## CaCuPtGe2 [I-4m2, tetragonal], Sr atom occupying a Ca lattice site, on 1 of 5 sublattice sites
r2SCAN+D3(BJ)-ATM results
substitution energy E_sub: 0.07 eV

## (10-10) Hf3PtCu2Zn3 surface [P-62m, hexagonal], film thickness 11.8 Å
PBEsol results
surface energy per unit area: 2.28 J m⁻²

## Cd2OS [Cm], (010) surface, 5.8 Å film
r2SCAN+D3(BJ) results
valence band maximum below the vacuum level: 5.86 eV

## Co2GaGe2 [P-3m1, trigonal], neutral Co vacancy, 30-site supercell, all Δμ = 0 relative to the elemental phases
PBEsol results
ΔEf: 0.82 eV

## 2H-CdI2 [P-3m1], sheet, 4 layers
r2SCAN+rVV10 results
calculated bandgap: 2.77 eV
experiment: CdI2 (P-3m1): band gap = 3.48 eV (an indirect gap, at 77 K, by optical absorption, on a single crystal)

## AgCu2 [I4/mmm, tetragonal], neutral Cu vacancy, 27 atoms per supercell
BLYP results
density of states within about 0.4 eV of the Fermi energy: 0.268 states/eV per atom

## (11-20) ordered Zr0.5Ti0.5B2 surface [P6/mmm, hexagonal], film thickness 7.7 Å
LDA results
remark: doubtful: it includes the strain energy of another functional's geometry
surface energy per unit area: 4.23 J m⁻²

## BaNbP2O8 [C2/m, monoclinic], S atom occupying an O lattice site (site 2 of 3), on 1 of 24 sublattice sites
PBEsol results
remark: doubtful: the average over energy may be far from the value at the Fermi level itself, and can even change the other way
density of states within about 0.4 eV of the Fermi energy: 0.515 states/eV per atom